Simulation summary

| Compound | Space group | Case | Method | Remark | Result | experiment |
|---|---|---|---|---|---|---|
| monoclinic Pb₆SeTe₅ | #10 | - | PET-MAD-S 1.6 (machine-learned potential) | without LO-TO splitting | highest zone-center phonon 114 cm-1 | - |
| orthorhombic WMo₃C₄ | #25 | (001)-plane biaxial strain: +0.8% | rSCAN | - | density of states within about 0.2 eV of the Fermi level 0.190 states/eV per atom | - |
| vanadium(III) oxide bromide | - | ultrathin sheet, under an in-plane biaxial strain of +0.75% | BLYP | - | work function 4.92 eV | - |
| TaW | P2/m | +0.5% uniaxial strain along [100] | PET-MAD-S 1.6 (machine-learned potential) | - | volume 16.9 Å³/atom | - |
| orthorhombic LS2 | #37 | - | PBEsol | - | volume 11.4 Å³/atom | volume = 11.23 Å³/atom (293 K, diffraction) |
| chalcopyrite ZnSnP2 | I-42d | - | PBE | - | bulk modulus 65 GPa | bulk modulus = 69.4 GPa (chalcopyrite, 298 K) |
| rhombohedral Mn₂Ir₄HgGe | #166 | in the Mn₂Co₄HgGe lattice | LDA | - | density of states within about 0.2 eV of the Fermi level 0.827 states/eV per atom; spin polarisation near the Fermi level 13.40 %; largest spin moment on one atom 2.763 μB | - |
| cubic In₃GaP₄ | #215 | uniaxial strain ε = -3.6% along [110] | PBE+D3(BJ) | - | theoretical band gap 0.71 eV | In0.75Ga0.25P (P63mc): band gap = 1.6 eV (nanostructure, 10 K, photoluminescence assigned to band-to-band emission) |
| hexagonal TaFeGe | #189 | - | PBE+rVV10L | - | magnetic moment 0.05 μB/atom | - |
| trigonal Ga₃SbAs₂ | #156 | - | PBE0 | - | theoretical smallest direct gap 0.733 eV | - |
| monoclinic Ag₂PdSn | #6 | uniaxial strain ε = +0.8% along [100] | PBEsol | - | volume 17.3 Å³/atom | - |
| orthorhombic divanadium hydride | #21 | (100)-plane biaxial strain: -0.8% | r²SCAN | - | theoretical band gap 0.00 eV | unstrained VH0.5 (alloy): band gap = 0 eV (a metal, no gap) |
| hexagonal TaNbN₂ | #187 | - | PET-OMat-S (machine-learned potential) | - | volume 10.8 Å³/atom | - |
| orthorhombic Rb₂AgSb | #63 | (100)-plane biaxial strain: -0.8% | LDA | doubtful | hole mass (harmonic mean over directions) 2.333 m_e | - |
| Pt7Ge2Si2 | P3m1 | - | r²SCAN | doubtful: it includes the strain energy of another functional's geometry | formation energy -0.44 eV/atom | - |
| VSSe | P-6m2 | +2% biaxial strain in the (0001) plane, other dimensions held | r2SCAN+rVV10 | - | density of states within about 0.2 eV of the Fermi level 0.201 states/eV per atom; spin polarisation near the Fermi level 9.35 %; largest spin moment on one atom 1.106 μB | - |